tetradymite-type Sb₂SeTe₂, +1.5% uniaxial strain parallel to [112̄0] / PBEsol0 (remark: doubtful: the step to a band edge, which was taken from another method's bands, may not hold here) / calculated bandgap 0.16 eV; vs lab value: unstrained Sb2SeTe2 (R-3m): band gap = 0.34 eV (296 K, optical transmission)
kesterite CZTS, biaxial ε_∥ = +1.6%, (001) plane / HSE06 / calculated bandgap 1.23 eV
titanium orthosilicate (P6̄m2) / PBE / crystal density 1.853 g/cm3 / average distance from each atom to its closest neighbor 1.674 Å / unit-cell edge length a 5.629 Å / c 9.142 Å / mean bond length between the Ti site and its 4 nearest neighbours 1.812 Å
HfNb₂Mo₃N₆ (P3m1), +1.5% uniaxial strain parallel to [11̄00] / PBEsol / atomic volume 10.4 A^3/atom
Ga₄Al₃As₇ (R3m) / PET-MAD-S 1.6 (machine-learned potential) / compression modulus 66 GPa
PtAgCuAl (Pmmm) / r2SCAN / atomic volume 14.4 A^3/atom
SnGeS₂Se₂, ultrathin sheet, uniaxially strained by +2% along a shortest lattice vector, transverse dimensions unchanged / HSE06@PBE / valence band maximum below the vacuum level 6.51 eV
Cu7In3 (C2), -2% uniaxial strain along [010] / PW91 / D(E) averaged from about 0.2 eV below to about 0.2 eV above E_F 0.268 states/eV per atom
B20 cobalt monosilicide, biaxial ε_∥ = +1%, (001) plane / PBE / crystal density 6.571 g/cm3 / average distance from each atom to its closest neighbor 2.323 Å / shortest center-to-vertex distance in the Co coordination polyhedron 2.323 Å / largest Co–ligand distance in the first coordination shell 2.743 Å / perpendicular strain ε_⊥ along the (001) normal -0.759 %; vs lab value: unstrained CoSi (cubic, P213): density = 6.6 g/cm³
RbAuC₂N₂ (R3̄), biaxial ε_∥ = +0.8%, (0001) plane / HSE06@PBE / calculated E_g (direct) 4.304 eV
AuCuSnBi (P3m1) / SevenNet-l3i5 (machine-learned potential) / compression modulus 76 GPa
ScBiFe₂O₆ (R3) / MACE-MPA-0 (machine-learned potential) / Hill shear modulus 54.27 GPa / Young's modulus E in the Hill approximation 143.2 GPa / single-crystal elastic constant C11 238.1 GPa / single-crystal elastic constant C12 123.2 GPa / single-crystal elastic constant C13 80.85 GPa / single-crystal elastic constant C33 171.1 GPa
Cu₆Cr₂O₈BrCl (P4mm) / PET-OMat-S (machine-learned potential) / atomic volume 12.6 A^3/atom
zinc-blende InAs (F-43m), -2.4% biaxial strain in the (001) plane, other dimensions held / r²SCAN+D3(BJ) / strain energy per atom 14.20 meV per atom / avg. in-plane stress (+ = tension) -3.560 GPa
CrSi2-type WAl2 (P6222) / r2SCAN / D(E) averaged from about 0.2 eV below to about 0.2 eV above E_F 0.697 states/eV per atom
Sn2PF (Pmn21) / optB88-vdW / atomic volume 25.5 A^3/atom
tantalum digermanide (P6₂22), -0.5% uniaxial strain parallel to [0001] / r2SCAN / unit-cell edge length a 4.977 Å / c 6.709 Å / crystal density 11.29 g/cm3 / average distance from each atom to its closest neighbor 2.651 Å / shortest center-to-vertex distance in the Ge coordination polyhedron 2.644 Å / largest Ge–ligand distance in the first coordination shell 2.901 Å; vs lab value: unstrained TaGe2 (CrSi2 type, P6222): density = 11.28 g/cm³ (pycnometric); unstrained TaGe2 (P6222): a = 4.938, c = 6.73 Å (diffraction)
GaAlN₂ (R3̄m), P = 12 GPa / PBEsol (remark: without LO-TO splitting) / highest phonon wavenumber at q = 0 (without LO–TO splitting) 725 1/cm
MgZn5O6 (Cm) / rigid-ion Morse (force field) / atomic volume 11.7 A^3/atom
Ag5CuSn2 (Pm), +2% uniaxial strain along [010] / PET-OMat-S (machine-learned potential) / strain energy per atom 0.931 meV per atom / tension-positive uniaxial stress 0.787 GPa
ScAuNAs (R3m), P = 3 GPa / PBEsol / DOS at the Fermi level 0.555 states/eV per atom / mean Fermi speed 5.216 10⁵ m/s
KLaTi2O6 (P4/mmm), +2.4% shear strain between [100] and [001] / PBE0 / calculated E_g (direct) 4.269 eV
InGa2As2Sb (Imm2) / PBE (remark: doubtful: it includes the strain energy of another functional's geometry) / ΔE_f -0.22 eV/atom
HfV₅N₆ (P6̄m2) / PBEsol / compression modulus 331 GPa